Q: What does B3LYP give for ordered In0.5Al0.5Sb (#115) (-1% biaxial strain in the (110) plane)?
A: The calculated energy band gap is 1.67 eV.

When AlN (F-43m) is measured, the band gap is 5.34 eV (zincblende).
Q: What does HSE06@PBE give for AlN (F-43m)?
A: The calculated energy band gap is 4.62 eV.

Q: What does PBE+D3(BJ) give for gadolinium oxybromide (#129) (-1% biaxial strain in the (001) plane)?
A: The calculated energy band gap is 2.91 eV.

Measurements on InTe (P63/mmc) find a band gap of 2.1 eV (film, 1 layer, scanning tunnelling spectroscopy).
Task: estimate the PBEsol+D3 result for InTe (P63/mmc).
Answer: calculated energy band gap 0.18 eV

Q: What does GGA-PBEsol give for Li5PS4Cl2 (#38)?
A: The calculated energy band gap is 2.60 eV.

Task: estimate the PW91 result for PbZrO2Se (#123) (at 5 GPa).
Answer: calculated energy band gap 0.97 eV

Experimentally, ZrSiO4 (amorphous) at ambient pressure has a band gap of 6.0 eV.
Q: What does HSE06@PBE give for zirconium silicate (#216) (at 1.5 GPa)?
A: The calculated energy band gap is 6.49 eV.

In experiments on unstrained InAs (phase not stated), the band gap is 0.36 eV (direct, approximate value).
Task: estimate the HSE result for indium arsenide (#186) (on the lattice of InSb).
Answer: calculated energy band gap 0.00 eV

Q: What does rev-vdW-DF2 give for RuNiSi2 (#4) (-1% uniaxial strain along [010])?
A: The calculated energy band gap is 0.00 eV.

Q: What does HSE06@PBE give for calcium carbonate (#62) (+0.8% biaxial strain in the (001) plane)?
A: The calculated energy band gap is 7.04 eV.

As measured, ZrO2 (P42/nmc) has a band gap of 5.8 eV (tetragonal).
Task: estimate the mBJ result for zirconia (#137).
Answer: calculated energy band gap 4.97 eV

Task: estimate the HSE result for a sheet of CdBiSbTe4.
Answer: calculated energy band gap 1.01 eV

Q: What does SCAN give for SnPbZrNbO6 (Imm2)?
A: The calculated energy band gap is 0.00 eV.

Task: estimate the WC result for FeCoPtNi (#47) (at 1.5 GPa).
Answer: calculated energy band gap 0.00 eV

Task: estimate the r²SCAN result for TiNbCoAl3 (#38).
Answer: calculated energy band gap 0.00 eV

Task: estimate the GGA-PBEsol result for OsRuB4 (Pmm2) (+2% biaxial strain in the (001) plane, other dimensions held).
Answer: calculated energy band gap 0.00 eV

Task: estimate the LDA result for Hf3Si3N8 (#146) (+1.5% uniaxial strain along [1-100], other dimensions held).
Answer: calculated energy band gap 2.61 eV

Task: estimate the r²SCAN result for Al2CoCu (#123) (+2.4% uniaxial strain along [110]).
Answer: calculated energy band gap 0.00 eV

Q: What does PBE0@PBE give for PbCd2SSe2 (#164) (+3.6% biaxial strain in the (0001) plane)?
A: The calculated energy band gap is 1.44 eV.

Task: estimate the HSE result for LaPrCl6 (#174) (+2.4% biaxial strain in the (0001) plane, other dimensions held).
Answer: calculated energy band gap 4.40 eV

Q: What does PW91 give for Fe5Mo3 (#229)?
A: The calculated energy band gap is 0.00 eV.

Experiment gives CdTe (P63mc) a band gap of 1.47 eV (film, UV-Vis absorption).
Q: What does SCAN give for hexagonal cadmium telluride?
A: The calculated energy band gap is 1.05 eV.

When unstrained TiO2 (anatase, I41/amd) is measured, the band gap is 3.14 eV (powder, single-beam photoacoustic spectroscopy).
Task: estimate the mBJ result for anatase (titanium dioxide) (-1.5% biaxial strain in the (100) plane).
Answer: calculated energy band gap 3.19 eV

Experiment gives unstrained CaTe (Fm-3m) an optical gap of 4.1 eV.
Q: What does GW (G0W0@PBE) give for rocksalt calcium telluride (#225) (+1% uniaxial strain along [001])?
A: The calculated energy band gap is 2.77 eV.